{"formula": "vacancy-ordered double perovskite Rb2SnBr6", "sg": "Fm-3m", "xc": "r²SCAN+rVV10", "volume [Å³ per atom]": 33.0}
{"formula": "TaMo4Sb2", "sg": "No. 139", "case": "no spin", "xc": "r²SCAN", "volume [Å³ per atom]": 19.3}
{"formula": "KLuF4 (potassium lutetium tetrafluoride)", "sg": "No. 31", "xc": "r²SCAN", "volume [Å³ per atom]": 13.8}
{"formula": "half-Heusler NbIrGe", "sg": "F-43m", "xc": "PBE", "volume [Å³ per atom]": 18.2, "observed": "NbIrGe (Pnma): volume 15.52 Å³/atom (diffraction)"}
{"formula": "Y2B7C", "sg": "No. 26", "xc": "r²SCAN", "volume [Å³ per atom]": 9.8}
{"formula": "Na3Tl", "sg": "No. 223", "xc": "r²SCAN", "volume [Å³ per atom]": 29.6}
{"formula": "LiBeSb", "sg": "No. 186", "xc": "PBE", "volume [Å³ per atom]": 17.0, "observed": "volume 16.78 Å³/atom (diffraction)"}
{"formula": "TlMg4AsSe4", "sg": "No. 160", "xc": "r²SCAN+rVV10", "volume [Å³ per atom]": 27.0}
{"formula": "CuFeF6", "sg": "No. 14", "xc": "r²SCAN+U", "volume [Å³ per atom]": 12.2}
{"formula": "LiMg2Si", "sg": "No. 63", "xc": "PBE", "volume [Å³ per atom]": 20.5}
{"formula": "AgMg2InTe4", "sg": "No. 111", "xc": "HSEsol", "volume [Å³ per atom]": 32.9}
{"formula": "TaV2C2", "sg": "No. 194", "xc": "r²SCAN", "volume [Å³ per atom]": 11.1}
{"formula": "Rb2FeTiO4", "sg": "No. 82", "xc": "r²SCAN+U", "volume [Å³ per atom]": 17.1}
{"formula": "Zr2Mo3Fe", "sg": "P63/mmc", "xc": "r²SCAN", "volume [Å³ per atom]": 17.5}
{"formula": "W2CoNiSi2", "sg": "No. 40", "xc": "r²SCAN", "volume [Å³ per atom]": 12.0}
{"formula": "SrMoO4", "sg": "I222", "xc": "r²SCAN", "volume [Å³ per atom]": 15.0, "observed": "SrMoO4 (I41/a): volume 14.64 Å³/atom (298 K, diffraction)"}